Computed values

## SnHf2SiO8 [I-4m2, no. 119], +2.4% axial strain along [110] at fixed cross-section
PBE results
average electron effective mass: 0.54 m_e

## CoMnS [P-43m, no. 215]
SCAN results
magnetization M: 1.32 μ_B/atom

## WHfO5 [Pmc2_1, no. 26]
PBE results
remark: doubtful
average electron effective mass: 1.01 m_e

## spinel V2AlO4 [Fd-3m, no. 227]
PBEsol results
magnetization M: 0.15 μ_B/atom

## AlB3N2P2 [R3m, no. 160]
PBE results
hole conductivity effective mass (directional harmonic mean): 0.409 m_e

## Pd2GeSi [P2_1/m, no. 11], +3% shear deformation between [001] and [100]
r2SCAN results
average nearest-neighbour interatomic distance: 2.469 Å
shortest Pd–neighbor distance in the first coordination shell: 2.457 Å
longest Pd–X distance (X = first-shell neighbor): 3.107 Å

## Cs6OCl4 [R-3c, no. 167], -1.6% [11-20] uniaxial strain
PBEsol results
strain energy per atom: 0.520 meV per atom
applied uniaxial stress (σ > 0 for tension): -0.284 GPa

## platinum monosilicide [P6_3/mmc, no. 194]
r2SCAN results
mean atomic volume: 15.8 A^3/atom
observed: PtSi (Pnma): volume 14.79 Å³/atom (diffraction)

## zinc monoselenide [P6_3/mmc, no. 194]
PET-OMat-S (machine-learned potential) results
remark: doubtful: it includes the strain energy of another functional's geometry
energy difference ΔE with respect to the zincblende phase: 326.3 meV per atom

## PdPtTa6 [P4/mmm, no. 123]
PBE results
D_calc: 16.55 g/cc
average nearest-neighbour interatomic distance: 2.829 Å
unit cell dimension a: 4.525 Å
c lattice constant: 6.795 Å
average distance from the Ta site to its 12 nearest neighbors: 2.953 Å

## AuAg3Mg4 [Im-3m, no. 229]
rSCAN results
mean atomic volume: 17.8 A^3/atom

## BiSbSe2Te [R3m, no. 160]
PET-OMat-S+D3(BJ) (machine-learned potential) results
arithmetic mean of the Voigt and Reuss shear moduli: 16.71 GPa
aggregate Young's modulus Y (VRH): 42.52 GPa
C11: 65.18 GPa
C12: 20.32 GPa
C13: 22.65 GPa
C33: 33.00 GPa